rVV10 predicts that Lu2Br5 in P21/m, No. 11 (uniaxial strain ε = -3% along [010]) has a volume of 28 Å³ per atom.

hybrid DFT (HSE06) gives BiSn4Au5 in P3m1, No. 156 a volume of 24 Å³ per atom.

DFT (r2SCAN) gives HgRbBr3 in Pm-3m, No. 221 a volume of 35 Å³ per atom.

DFT (r2SCAN) gives thoreaulite (SnTa2O6) a volume of 13 Å³ per atom. In experiments on SnTa2O6 (Cc), the volume is 12.85 Å³/atom (diffraction).

rev-vdW-DF2 predicts that gallium monosulfide in R-3m, No. 166 (uniaxial strain ε = +2.4% along [11-20]) has a volume of 22 Å³ per atom. As measured, unstrained GaS (P63/mmc) has a volume of 21.57 Å³/atom (diffraction).

MACE-MPA-0 (machine-learned potential) gives InPd2Hf in P4/mmm, No. 123 a volume of 19 Å³ per atom.

DFT-PBEsol predicts that InCaF6 in Fm-3m, No. 225 (biaxial ε∥ = -3%, (001) plane) has a volume of 19 Å³ per atom.

SevenNet-l3i5 (machine-learned potential) gives K2NiF4-type ZrBa2O4 a volume of 18 Å³ per atom. Experimentally, it has a volume of 17.16 Å³/atom (diffraction).

EAM (force field) predicts that MoTa2Ti in Fm-3m, No. 225 has a volume of 17 Å³ per atom.

DFT-PBEsol predicts that PbSnBeMgAs4 in C2, No. 5 (ordered I-4 structure) has a volume of 25 Å³ per atom.

MACE-MPA-0 (machine-learned potential) predicts that AlV2B2 in Cmmm, No. 65 has a volume of 10 Å³ per atom.

SevenNet-l3i5 (machine-learned potential) gives NiRuMoW in Pmm2, No. 25 a volume of 14 Å³ per atom.

HSE03 predicts that Sr2Ni6Sn in C2/m (+1% uniaxial strain along [100]) has a volume of 17 Å³ per atom.

BLYP gives RuCo2Ti3Si3 in Amm2, No. 38 a volume of 14 Å³ per atom.

PBE0 gives KHSe in P21/m, No. 11 (remark: doubtful: it relaxed to a cell whose proportions differ from the given one's by over 8%) a volume of 26 Å³ per atom.

MACE-MPA-0 (machine-learned potential) gives ordered Ga0.25Al0.75P0.75As0.25 in R3m, No. 160 a volume of 21 Å³ per atom.